{"compound": "(100) Cs2MoOBr5 surface", "space_group": "I4mm", "system": "11.2 Å slab", "method": "r²SCAN+D3(BJ)", "ionization energy [eV]": 5.89}
{"compound": "CaHI", "space_group": "P4/nmm", "system": "isolated sheet, 2-layer stack", "method": "rev-vdW-DF2", "ionization energy [eV]": 6.55}
{"compound": "SnGeO4", "space_group": "Pmmm", "system": "(001) surface, 9.8 Å film", "method": "DFT (PBEsol)", "ionization energy [eV]": 6.76}
{"compound": "(010) Sb2Se3 surface", "space_group": "P21/m", "system": "6.0 Å slab", "observed": "Sb2Se3 (orthorhombic, Pbnm setting, Pnma): ionisation energy 5.13 eV ((100) face, XPS valence band edge and secondary electron cut-off)", "method": "SOGGA", "ionization energy [eV]": 5.64}
{"compound": "(11-20) BiSF surface", "space_group": "P63mc", "system": "4.0 Å slab", "method": "N12", "ionization energy [eV]": 5.71}
{"compound": "Hf2SnSe6", "space_group": "P-31m", "system": "isolated sheet, thickness 1 layer", "method": "DFT-LDA", "ionization energy [eV]": 5.99}
{"compound": "(10-10) Al3AsSb2 surface", "space_group": "P63mc", "system": "11.0 Å slab", "method": "HSE06 hybrid DFT", "ionization energy [eV]": 5.20}
{"compound": "Sc2Se3", "space_group": "R-3m", "system": "isolated sheet, 2-layer stack", "method": "vdW-DF", "ionization energy [eV]": 6.36}
{"compound": "ScPS4", "system": "neutral S vacancy (VS) (site 2 of 4) in a sheet, periodic cell with 36 atoms", "method": "r2SCAN meta-GGA", "remark": "doubtful", "ionization energy [eV]": 6.22}
{"compound": "BaMnP2S8", "space_group": "P-3", "system": "(10-10) surface, 10.0 Å film", "method": "DFT-LDA", "ionization energy [eV]": 5.91}
{"compound": "CsKSiH6", "space_group": "F-43m", "system": "(110) surface, 11.4 Å film", "method": "PBEsol+D3(BJ)", "ionization energy [eV]": 4.02}
{"compound": "KZnSb", "space_group": "P-6m2", "system": "(11-20) surface, 9.0 Å film", "method": "r²SCAN+SOC", "ionization energy [eV]": 3.72}
{"compound": "(010) HfSnGe2O8 surface", "space_group": "Cmmm", "system": "9.9 Å slab", "method": "DFT (PBEsol)", "ionization energy [eV]": 7.08}
{"compound": "(110) K2PuCl6 surface", "space_group": "C2/m", "system": "5.9 Å slab", "method": "DFT (PBEsol)", "ionization energy [eV]": 5.95}
{"compound": "Rb4SSe", "space_group": "P4/mmm", "system": "(101) surface, 4.5 Å film", "method": "r²SCAN+D3(BJ)", "ionization energy [eV]": 2.98}
{"compound": "(100) MgC2 surface", "space_group": "P42/mnm", "system": "7.8 Å slab", "method": "DFT (PBEsol)", "ionization energy [eV]": 6.18}
{"compound": "(010) Fr2Na3Br5 surface", "space_group": "C2/m", "system": "9.3 Å slab", "method": "r2SCAN meta-GGA", "ionization energy [eV]": 6.10}
{"compound": "(110) Ag2SiAs2 surface", "space_group": "I-42d", "system": "12.0 Å slab", "method": "sX-LDA", "ionization energy [eV]": 5.46}
{"compound": "MgCd2S3", "space_group": "Cmc21", "system": "(100) surface, 12.2 Å film", "method": "HSE06 hybrid DFT", "ionization energy [eV]": 6.96}
{"compound": "P2S3", "space_group": "Pmn21", "system": "isolated sheet, 2-layer stack", "method": "r²SCAN+D3(BJ)", "ionization energy [eV]": 6.27}
{"compound": "HgBr2", "space_group": "P-3m1", "system": "isolated sheet, 2-layer stack", "method": "r²SCAN+D3(BJ)", "ionization energy [eV]": 7.25}
{"compound": "Ga2NP", "system": "(110) film, about 9 Å thick (on the ordered crystal's own axes)", "method": "DFT (PBEsol)", "ionization energy [eV]": 5.38}
{"compound": "In2SeS", "system": "neutral Se vacancy (VSe) in a sheet, periodic cell with 32 atoms", "method": "HISS", "remark": "doubtful", "ionization energy [eV]": 6.25}
{"compound": "HgGa4P4Se", "space_group": "R3m", "system": "(11-20) surface, 5.8 Å film", "method": "r2SCAN meta-GGA", "ionization energy [eV]": 5.73}
{"compound": "BiSb3S3Te3", "space_group": "Pm", "system": "sheet, 2 layers", "method": "mTASK", "remark": "doubtful", "ionization energy [eV]": 4.80}
{"compound": "(100) InGaTe3 surface", "space_group": "C2", "system": "19.1 Å slab", "method": "WC", "remark": "doubtful: the cell's symmetry or starting geometry may have kept it from a lower structure", "ionization energy [eV]": 5.02}
{"compound": "(110) RbTlO surface", "space_group": "C2/m", "system": "10.6 Å slab", "method": "HSE06 hybrid DFT", "ionization energy [eV]": 3.23}
{"compound": "Na4SnSe4", "space_group": "P-421c", "system": "(001) surface, 14.5 Å film", "method": "WC", "ionization energy [eV]": 5.67}
{"compound": "(010) Sc4STe5 surface", "space_group": "C2/m", "system": "7.8 Å slab", "method": "HSE03", "ionization energy [eV]": 5.00}
{"compound": "Ba2MgF6", "space_group": "P-3m1", "system": "(10-10) surface, 19.9 Å film", "method": "optB88-vdW", "ionization energy [eV]": 5.99}
{"compound": "(11-20) CsRbPtC2 surface", "space_group": "P3m1", "system": "8.2 Å slab", "method": "DFT-LDA", "ionization energy [eV]": 2.60}
{"compound": "(001) Mg2SiO4 surface", "space_group": "Fddd", "system": "10.8 Å slab", "method": "HSE06 hybrid DFT", "ionization energy [eV]": 7.93}